Platinum replacing nickel (PtNi) (next to 3 Sb) in La2Ni2SbP (space group P-6m2) (site fraction 1/8) was studied in GGA-PBEsol, where its substitutional energy equals -0.47 eV.
Lanthanum replacing strontium (LaSr) in Na2SrO2 (space group P-3m1) (site fraction 1/6) was studied in PET-OMat-S (machine-learned potential), where its substitutional energy equals -0.64 eV.
Within r²SCAN, the (1 1 0) facet of RhNi4Cu4 (space group I4/mmm) (t_film = 10.7 Å) is found to have a net spin moment of 0.37 μB/atom.
Nitrogen replacing sulfur (NS) (site 1 of 4) in 6R-tantalum disulphide (space group R3m) (site fraction 1/16) was studied in PBEsol+D3(BJ) (remark: doubtful: the cells may differ in a second way, such as a distortion that only some of them made, so their differences needn't come from the stated change), where its DOS near EF (about ±0.4 eV) equals 0.453 states/eV per atom.
Zr3TaSi2 (space group Fmm2) was studied in HISS, where its DOS near EF (about ±0.4 eV) equals 0.330 states/eV per atom.
Au3InBiSb (space group Amm2) was studied in HSE (remark: doubtful: it includes the strain energy of another functional's geometry), where its formation energy equals -0.10 eV/atom.
Within SevenNet-0 (machine-learned potential), Pd substituting for Cu in BaCu2Al3 (space group P6/mmm) (1 in 12) is found to have a substitutional energy of -1.26 eV.
Within GGA-PBEsol, titanium replacing zirconium (TiZr) (8-fold site) in Zr3GeO8 (space group I-42m) (site fraction 1/12) is found to have a theoretical largest energy gap near the Fermi level of 2.453 eV and a theoretical highest occupied to lowest unoccupied eigenvalue gap of 2.453 eV.
Within MACE-MPA-0 (machine-learned potential), CaZn2AlSn (space group F222) is found to have a Debye temperature from elastic constants of 282.9 K.
The (0 0 1) facet of Zr5Te4 (space group I4/m) (t_film = 5.7 Å) was studied in r2SCAN+SOC (remark: doubtful: it includes the strain energy of another functional's geometry), where its surface formation energy equals 1.08 J m⁻².
The neutral nitrogen vacancy (VN) (site 3 of 8) in In2GaAl5N8 (space group Cm) (32 atoms per supercell) was studied in GGA-PBEsol (remark: doubtful: the moment doesn't fit the electron count, so bands are partly filled on this k-mesh), where its net spin magnetisation per cell equals 0.765 μB and its largest on-site spin moment equals 0.029 μB.
Within GGA-PBEsol, the (1 1 0) facet of Mg3BN3 (magnesium boronitride) (space group P4/mmm) (t_film = 4.4 Å) is found to have a surface formation energy of 0.82 J m⁻².
Within HSE, tin replacing arsenic (SnAs) in Zn3AsCl3 (space group Pm) (site fraction 1/4) (remark: doubtful: a hybrid seldom loses a moment, so this one has probably kept a false state from its start) is found to have a theoretical largest energy gap near the Fermi level of 1.062 eV, a theoretical highest occupied to lowest unoccupied eigenvalue gap of 0.000 eV, a net spin magnetisation per cell of 0.000 μB and a largest on-site spin moment of 0.000 μB.
Within mBEEF, an atomically thin sheet of BiSeBr (bismuth selenide bromide) (remark: doubtful) is found to have a CBM depth below vacuum of 5.10 eV.
The (0 1 0) facet of TaW3 (space group Immm) (t_film = 9.0 Å) was studied in SOGGA, where its work function equals 4.72 eV.
Within r²SCAN, the neutral rhodium vacancy (VRh) in Rh3Pt (space group P6_3/mmc) (24-atom cell, Pt-rich growth conditions) is found to have an E_form of 1.03 eV.
Ag2CdSnSe4 (space group Pm) was studied in HSE, where its theoretical highest occupied to lowest unoccupied eigenvalue gap equals 0.025 eV.
Within r2SCAN+rVV10, the neutral scandium self-interstitial (Sc_i) in Sc10Ga3Bi3 (space group P-62m) (32 atoms per supercell) is found to have a DOS near EF (about ±0.4 eV) of 0.849 states/eV per atom.
The (0 0 1) facet of Rh4Co (space group C2/m) (t_film = 16.8 Å) was studied in DFT-LDA, where its work function equals 5.04 eV.
Au4In5Sn3 (space group I-42m) was studied in r2SCAN+SOC, where its theoretical band gap Eg equals 0.00 eV.
Within PET-OMAD-S (machine-learned potential), Li substituting for Na in NaO4I (space group C2/c) (1 in 4) is found to have a substitutional energy of 0.19 eV.
Within r2SCAN+D3(BJ), an atomically thin sheet of Na2ZrCl6 (sodium hexachlorozirconate(IV)) (space group R-3) (4 layers thick) is found to have a cleaving energy of 0.19 J m⁻².
Within r2SCAN+rVV10, the (11-20) surface of LaCuS2 (space group P3m1) (10.1 Å film) is found to have a theoretical min. direct gap of 1.923 eV.
Within PBEsol+D3(BJ), Ge substituting for C in SrCO3 (space group Ama2) (1 in 6) is found to have a theoretical largest energy gap near the Fermi level of 3.862 eV and a theoretical highest occupied to lowest unoccupied eigenvalue gap of 3.862 eV.
Cd3Zn5S5Se3 (space group Cm) was studied in HSE, where its theoretical largest energy gap near the Fermi level equals 2.237 eV and its theoretical highest occupied to lowest unoccupied eigenvalue gap equals 2.237 eV.
Within mBEEF, the neutral rhodium vacancy (VRh) in MgRhPdGa (space group F-43m) (32 atoms per supercell) is found to have a DOS near EF (about ±0.4 eV) of 0.360 states/eV per atom.
Within r²SCAN, Ti4TaCo5 (space group P4/mmm) is found to have a formation energy of -0.39 eV/atom.
Within EAM (force field), the (0001) facet of Pt3Au2 (space group R-3m) (t_film = 11.6 Å) is found to have a surface formation energy of 1.64 J m⁻².
Within r2SCAN+D3(BJ), bromine replacing phosphorus (BrP) in wurtzite boron monophosphide (space group P6_3mc) (x_Br = 4.17%) (remark: doubtful) is found to have a net spin magnetisation per cell of 0.148 μB and a largest on-site spin moment of 0.019 μB.
Within MS-PBEl, niobium replacing indium (NbIn) in InGaS3 (space group P6_1) (site fraction 1/6) (remark: doubtful) is found to have a theoretical largest energy gap near the Fermi level of 1.332 eV. Measurements on undoped InGaS3 (P61) find a band gap of 2.73 eV (imaging spectroscopic ellipsometry).
The (1 0 0) facet of MgCdSSe (space group Pmn2_1) (t_film = 8.3 Å) was studied in HSEsol, where its theoretical min. direct gap equals 3.193 eV.
Within r²SCAN, Au3Ag4In2 (space group C2/m) is found to have a theoretical band gap Eg of 0.00 eV.